Computed values

B4N3As (Imm2)
functional: PBE+D3(BJ)
computed minimum direct band gap: 0.455 eV

AlB2N3 (Amm2, no. 38)
functional: HSE
computed energy gap: 3.84 eV

MoSeTe (R3m, no. 160), under biaxial strain of -1.2% in the (0001) plane
functional: PBE+D3(BJ)
cell volume per atom: 21.3 Å^3/atom

ordered Ge0.5Si0.5C (R3m, no. 160), external pressure of 1.5 GPa
functional: PBE+D3(BJ)
cell volume per atom: 11.8 Å^3/atom

Pt3CdSe4, two-dimensional crystal, in the unit cell of Pt3GeSe4
functional: GGA-PBE
mean NN distance: 2.458 angstrom
vertical distance between the top and bottom atoms: 1.959 angstrom
average Cd-site bond length (4 nearest neighbors): 2.715 angstrom

ordered Cd0.75Hg0.25Te (R3m, no. 160)
functional: r2SCAN0
computed energy gap: 1.71 eV
observed: Cd0.75Hg0.25Te (alloy, F-43m): optical gap = 1.15 eV (film, electrodeposited as x = 0.72, annealed at 300 C with Hg loss, optical absorption)

C15 CaPd2 (Fd-3m, no. 227)
functional: r²SCAN
unit-cell edge length a: 7.680 angstrom
density: 7.417 g/cm3
mean NN distance: 2.872 angstrom
observed: a = 7.652 Å (powder X-ray diffraction)

ScSnGeSbSe5 (P3m1, no. 156), +2% biaxial (0001) strain at constant perpendicular cell length
functional: r2SCAN0
remark: doubtful: it includes the strain energy of another functional's geometry
elastic strain energy: 20.60 meV per atom

ZrSiTe (P4/nmm, no. 129), +1% biaxial (100) strain at constant perpendicular cell length
functional: r2SCAN+rVV10
elastic strain energy: 1.874 meV per atom
⟨σ_∥⟩ (tension positive): 1.333 GPa

CdSnS2 (P-6m2, no. 187)
functional: MACE-MPA-0 (machine-learned potential)
remark: doubtful: it includes the strain energy of another functional's geometry
formation energy per atom: -0.29 eV per atom

ordered In0.5Al0.5Sb (P3m1, no. 156), under biaxial strain of +0.5% in the (0001) plane
functional: GGA-PBEsol
cell volume per atom: 32.1 Å^3/atom

Ti2Si3C5 (P3m1, no. 156)
functional: GGA-PBE
unit-cell edge length a: 3.181 angstrom
c-axis lattice parameter: 13.19 angstrom
density: 3.450 g/cm3
mean NN distance: 1.932 angstrom
min. C–1NN distance: 1.869 angstrom
longest C–X distance (X = first-shell neighbor): 2.101 angstrom

ordered Mg0.5Zn0.5O (R-3m, no. 166)
functional: GGA-PBE
density: 5.108 g/cm3
mean NN distance: 2.135 angstrom
unit-cell edge length a: 3.042 angstrom
average Zn-site bond length (6 nearest neighbors): 2.171 angstrom

TiSi (Cmmm, no. 65), under biaxial strain of +1% in the (010) plane
functional: GGA-PBEsol
unit-cell edge length a: 3.662 angstrom
unit-cell edge length b: 4.061 angstrom
c-axis lattice parameter: 3.832 angstrom
density: 4.426 g/cm3
mean NN distance: 2.650 angstrom
min. Si–1NN distance: 2.650 angstrom
observed: unstrained TiSi (FeB type, Pnma): density = 4.34 g/cm³

ordered Cd0.5Zn0.5Cl2, two-dimensional crystal, isotropic in-plane strain of +3.6%
functional: GGA-PBEsol
ionization energy: 7.98 eV

WReSeTe3 (P3m1, no. 156)
functional: r2SCAN+rVV10
remark: doubtful: it includes the strain energy of another functional's geometry
formation energy per atom: -0.02 eV per atom